{"formula": "MgTi4AlC2", "sg": "P-6m2", "case": "in the MgV4AlC2 lattice", "xc": "HSE06 hybrid DFT", "computed energy gap [eV]": 0.00}
{"formula": "RuIr2CuAl4", "sg": "P4mm", "xc": "PBEsol+SOC", "computed energy gap [eV]": 0.00}
{"formula": "Sc2InAl3N6", "sg": "Pm", "xc": "HSE06 hybrid DFT", "computed energy gap [eV]": 2.64}
{"formula": "YCuNiB2C", "sg": "I-4m2", "xc": "HSE12s", "computed energy gap [eV]": 0.00}
{"formula": "Na2Pb2S3", "sg": "C2/m", "xc": "HSE06 hybrid DFT", "computed energy gap [eV]": 1.91}
{"formula": "ordered Sc0.5Al0.5N", "sg": "P3m1", "case": "-1.6% biaxial strain parallel to (0001)", "xc": "HSE06 hybrid DFT", "computed energy gap [eV]": 4.19}
{"formula": "Pb2AlTaO6", "sg": "Fm-3m", "case": "at 3 GPa", "xc": "HSE06 hybrid DFT", "computed energy gap [eV]": 3.77}
{"formula": "W7Cu", "sg": "C2/m", "case": "in the W7Ag lattice", "xc": "AM05", "computed energy gap [eV]": 0.00}
{"formula": "SiSSe", "sg": "Cmmm", "xc": "DFT-LDA", "computed energy gap [eV]": 1.82}
{"formula": "In3Al2N2P3", "sg": "R3m", "xc": "r2SCAN meta-GGA", "computed energy gap [eV]": 0.00}
{"formula": "GaAlSe3", "sg": "Cc", "xc": "HSE06 hybrid DFT", "computed energy gap [eV]": 2.33}
{"formula": "ordered SnS0.25Se0.25Te0.5", "sg": "R-3m", "case": "at 1.5 GPa", "xc": "DFT (PBEsol)", "computed energy gap [eV]": 0.00}
{"formula": "SrAgO2", "sg": "P4/mmm", "case": "+0.8% uniaxial strain along [001]", "xc": "HISS", "computed energy gap [eV]": 0.00}
{"formula": "SiC", "sg": "P3m1", "xc": "DFT-LDA", "computed energy gap [eV]": 1.69, "experiment": "SiC (hexagonal, P63mc): band gap 2.86 eV (single crystal, 300 K, indirect, optical absorption)"}
{"formula": "Ta4CuAl3", "sg": "P3m1", "xc": "BLYP", "computed energy gap [eV]": 0.00}
{"formula": "NiCuAg3", "sg": "Cm", "case": "at 16 GPa", "xc": "AM05", "computed energy gap [eV]": 0.00}
{"formula": "Hf2PdPt3Au2", "sg": "C222", "xc": "DFT (PBEsol)", "computed energy gap [eV]": 0.00}
{"formula": "ScGaAl", "sg": "Pmma", "xc": "HSE06 hybrid DFT", "computed energy gap [eV]": 0.00}
{"formula": "SbB4P3As2", "sg": "R3m", "case": "at 6 GPa", "xc": "HSE06 hybrid DFT", "computed energy gap [eV]": 0.00}
{"formula": "2H-TaSe2", "xc": "LDA (VWN)", "computed energy gap [eV]": 0.00, "experiment": "band gap 0 eV (a metal, no gap)"}
{"formula": "A-Gd2O3", "case": "-1.2% biaxial strain parallel to (10-10)", "xc": "HSE06 hybrid DFT", "remark": "doubtful: the k-points may have missed a band edge, or a crossing of bands", "computed energy gap [eV]": 5.50, "experiment": "unstrained Gd2O3 (cubic, Ia-3): band gap 5.4 eV"}
{"formula": "MgZrCuAg", "sg": "F-43m", "case": "in the MgZrAuAg lattice", "xc": "HSE06 hybrid DFT", "computed energy gap [eV]": 0.00}
{"formula": "FrTl2NbS4", "sg": "I-42m", "case": "-0.8% strain applied along the [110] axis", "xc": "HSE06 hybrid DFT", "computed energy gap [eV]": 3.34}
{"formula": "CsRb3TeHI", "sg": "Imm2", "case": "[100], [010] shear strain component = +4.5%", "xc": "DD-PBE0", "computed energy gap [eV]": 3.90}